| Crystal | Symmetry | System | experimental value | Functional | Result |
|---|---|---|---|---|---|
| ruthenium metal | R3̄m | - | Ru (P63/mmc): volume 13.55 Å³/atom (diffraction) | rev-vdW-DF2 | volume per atom 13.7 Å³ per atom |
| Cu₂AlBS₄ | I4̄ | - | - | HSE | calculated band-gap energy 3.02 eV |
| In₄Al₃P₆Sb | Cm | +4.5% shear, axes [001] and [010] | - | HSE | lowest zone-center optical phonon frequency (negative if imaginary) 56.64 1/cm |
| PtAlF6 | C2/m | - | - | PBEsol+SOC | calculated band-gap energy 0.00 eV |
| Lu₂InBiO₆ | R3 | - | - | r2SCAN+rVV10 | conduction-band effective mass 0.89 m_e |
| YTiBr₂Cl₄ | P1 | - | - | rVV10 | maximum zone-centre vibrational frequency of the computational cell 299.5 1/cm; max. atomic spin moment ms 0.828 μ_B; excess enthalpy over a mechanical mixture of P1 YBrCl₂ and P1 TiBrCl₂ 23.40 meV per atom |
| MoWN₄ | Pmm2 | - | - | r2SCAN+rVV10+SOC | excess enthalpy over a mechanical mixture of P6̄m2 MoN₂ and P6̄m2 WN₂ -1.783 meV per atom |
| TiCo3Ga4 | P4/mmm | - | - | HSE | elastic stiffness c33 248.4 GPa; elastic stiffness c44 125.2 GPa; VRH Poisson's ratio 0.255; polycrystalline longitudinal sound velocity 6.082 km/s; polycrystalline transverse sound velocity 3.489 km/s; Debye temperature ΘD from the average sound velocity 497.6 K |
| Ge₅Si₃ | Cm | -1% equibiaxial strain in (010) | - | r²SCAN | volume per atom 21.3 Å³ per atom |
| Na₂PoI₆ | I4/m | - | - | GGA-PBEsol | ρ_calc 4.707 g/cc; average nearest-neighbour interatomic distance 3.088 Å; lattice parameter a 7.938 Å; unit-cell parameter c 11.38 Å; average nearest-neighbor distance at the 8-coordinate Na site 3.714 Å |
| SrPdAlSi₂ | I4̄m2 | - | - | HSE | calculated band-gap energy 0.00 eV |
| Rb₂Mg₂AsSb | P4mm | - | - | r²SCAN | conduction-band effective mass 0.18 m_e |